Calculated properties

## HgLa2GeO6 [#123]
DFT (LDA) results
D(E) averaged from about 0.2 eV below to about 0.2 eV above EF: 0.293 states/eV per atom

## Pb5Ge11 [P3m1], +2% biaxial strain in the (0001) plane
DFT-PBEsol results
mean atomic volume: 28.8 Å^3/atom

## InGa2As2Sb [P3m1], +1% biaxial strain in the (10-10) plane
DFT (LDA) results
mean atomic volume: 26.2 Å^3/atom

## Al3GaIn2P6 [#115], -1% biaxial strain in the (110) plane
DFT (r2SCAN) results
direction-averaged hole mass mh (harmonic mean): 0.289 mₑ
E_strained − E_unstrained: 1.738 meV per atom
average in-plane stress (σxx + σyy)/2 (tensile > 0): -1.273 GPa

## V2Ti5C2N5 [#160], -3% biaxial strain in the (0001) plane
DFT-PBE results
D(E) averaged from about 0.4 eV below to about 0.4 eV above EF: 0.432 states/eV per atom
E_strained − E_unstrained: 31.64 meV per atom
average in-plane stress (σxx + σyy)/2 (tensile > 0): -18.49 GPa

## ZnBi2Te4, sheet, +1.2% biaxial strain in its plane
DFT-PBE results
mean nearest-neighbour (NN) spacing: 3.017 Å
height difference Δz between the highest and lowest atoms: 10.69 Å
shortest Bi–neighbor distance in the first coordination shell: 3.066 Å
largest Bi–ligand distance in the first coordination shell: 3.309 Å

## Ta2PdSe5, sheet
DFT (r2SCAN) results
computed Eg: 0.00 eV

## Al2Ga4P5Sb [#8], -1.6% biaxial strain in the (010) plane
GFN1-xTB (tight binding) results
mean atomic volume: 22.3 Å^3/atom

## half-Heusler SnAuMg
DFT-PBEsol results
crystallographic density Dx: 8.550 g/cm³
mean nearest-neighbour (NN) spacing: 2.778 Å
lattice parameter a: 6.416 Å
Au-site bond length averaged over the 8 nearest neighbours: 2.778 Å
experiment: a = 6.41 Å (diffraction)

## SnGeO3 [#38]
DFT (LDA) results
direction-averaged hole mass mh (harmonic mean): 1.450 mₑ

## ordered InGa0.5Al0.5Se3 [#8]
MACE-MPA-0 (machine-learned potential) results
mean atomic volume: 25.4 Å^3/atom

## ScLuY2O6 [#146], R3 order with 54% unlike pairs
DFT-PBE results
mean atomic volume: 13.7 Å^3/atom

## ordered Ge0.125Si0.875 [#146]
DFT-PBEsol results
ΔEf: 0.12 eV/atom

## 2H-MoSSe, at 1 GPa
r2SCAN+D3(BJ) results
computed Eg: 0.84 eV
experiment: MoSSe (Janus 1H monolayer, P3m1): optical gap = 1.75 eV (monolayer, 77 K, photoluminescence)

## orthorhombic dinickel silicide, +1% uniaxial strain along [001]
PET-OMAD-S (machine-learned potential) results
E_strained − E_unstrained: 0.821 meV per atom
uniaxial normal stress (compression negative): 2.429 GPa

## ordered Zr0.5Ti0.5TaSi2 [#25]
PET-OMat-S (machine-learned potential) results
mean atomic volume: 16.2 Å^3/atom

## ReCu2Cl6 [R-3]
rSCAN results
remark: not the ground state; doubtful
electron effective mass: 1.60 mₑ

## GaTe, sheet
PW91 results
valence band maximum below the vacuum level: 5.36 eV

## Pb2CoMnY2 [#115]
WC results
total magnetic moment per atom: 0.73 μB/atom

## SnGe5N8 [R-3m]
HSE06@PBE results
computed minimum direct band gap: 2.549 eV

## ordered AlAs0.75Sb0.25 [#160]
DFT-PBEsol results
electron effective mass: 0.09 mₑ

## ScAl3O6 [Cm], +3.6% biaxial strain in the (100) plane, other dimensions held
WC results
remark: doubtful
direction-averaged hole mass mh (harmonic mean): 3.617 mₑ

## TlO4Cl [#216], +1.5% biaxial strain in the (110) plane
SevenNet-l3i5 (machine-learned potential) results
E_strained − E_unstrained: 0.523 meV per atom
average in-plane stress (σxx + σyy)/2 (tensile > 0): 0.279 GPa

## α-magnesium dihydride [#136]
LAK results
mean atomic volume: 10.1 Å^3/atom
experiment: volume = 10.27 Å³/atom (diffraction)

## ordered Hf0.5Zr0.5GeO4 [#3]
HSE06@PBE results
computed Eg: 4.87 eV

## Ti2RhRu [#123]
PET-OMat-S (machine-learned potential) results
remark: without LO-TO splitting
top zone-centre optical mode: 267 cm^-1

## Y2La4O9 [#12], +1.6% biaxial strain in the (001) plane
DFT-PBE results
mean atomic volume: 15.9 Å^3/atom

## ordered Al0.125Ga0.875P0.125As0.875 [#8]
MACE-MPA-0 (machine-learned potential) results
Debye temperature from elastic constants: 312.5 K

## La2AuAgAl6 [P4mm], -2% uniaxial strain along [010]
DFT-PBEsol results
lattice parameter a: 4.300 Å
lattice parameter c: 11.03 Å
crystallographic density Dx: 6.061 g/cm³
mean nearest-neighbour (NN) spacing: 2.661 Å
shortest Al–neighbor distance in the first coordination shell: 2.496 Å
largest Al–ligand distance in the first coordination shell: 2.693 Å

## Y2ZrO5 [Pnma], +3% uniaxial strain along [001]
DFT-PBEsol results
lattice parameter a: 10.53 Å
lattice constant b: 3.666 Å
lattice parameter c: 11.77 Å
crystallographic density Dx: 5.102 g/cm³
mean nearest-neighbour (NN) spacing: 2.121 Å
shortest O–neighbor distance in the first coordination shell: 1.951 Å

## Zr2SnPbO6 [#160]
HSE06@PBE results
computed Eg: 3.71 eV

## FeCrBr4, sheet
DFT-PBE results
remark: not the ground state
work function: 4.55 eV